According to GGA-PBE, Rb (Im-3m) (+2.4% equibiaxial strain in (111)) has a mean density of states in a window of roughly ±0.2 eV centred on EF of 0.893 states/eV per atom, a mean Fermi speed of 7.359 10⁵ m/s, a ħω_p (directional average) of 3.756 eV, an in-plane Drude plasma frequency of 3.754 eV, a c-axis Drude plasma frequency of 3.761 eV and an orientation-averaged ρλ product of 25.43 10⁻¹⁶ Ω m². Experimentally, unstrained Rb (Im-3m) has a plasma energy of 3.65 eV (from optical plasma edge, core polarisation neglected).
According to GGA-PBEsol, BeZnS2 (P3m1) (uniaxial [0001] strain of +2%) has a computed E_gap of 2.85 eV.
According to r²SCAN, LaCdGe (P6_3mc) has a formation energy from the elements of -0.64 eV atom⁻¹.
At the PET-OMAD-S (machine-learned potential) level, MoVC2 (R-3m) shows a second-order elastic constant C44 of 181.6 GPa, a Poisson's ratio (Hill) of 0.288, a longitudinal wave velocity of the polycrystalline aggregate of 8.238 km s⁻¹, an aggregate shear-wave velocity VS of 4.493 km s⁻¹ and a Debye characteristic temperature from elastic data of 705.3 K.
According to GGA-PBEsol, rock-salt HfN (Fm-3m) (-0.8% uniaxial strain along [110]) has a volume of 11.4 Å³/atom. As measured, unstrained HfN (Fm-3m) has a volume of 11.53 Å³/atom (diffraction).
According to GGA-PBEsol, InAl2N3 (I-4m2) (-4.5% biaxial strain in the (001) plane, other dimensions held) (remark: doubtful) has a directional harmonic mean hole mass ⟨1/mh*⟩⁻¹ of 0.563 m₀.
According to revPBE+D3(BJ), ordered ZnS0.5Se0.5 (P3m1) (-0.5% equibiaxial strain in (0001)) has a computed lowest direct band-gap energy E_dir of 1.701 eV.
At the GGA-PBEsol level, AlB2N3 (I-4m2) (+0.5% biaxial strain in the (100) plane) shows a lowest q = 0 optical phonon frequency ν_opt (minus sign if imaginary) of 328.9 cm⁻¹, a κl,avg (300 K) of 175.3 W/(m·K), a κL perpendicular to c at 300 K of 202.9 W/(m·K) and a direction-averaged lattice contribution to the thermal conductivity at 300 K with every element isotopically pure of 187.2 W/(m·K).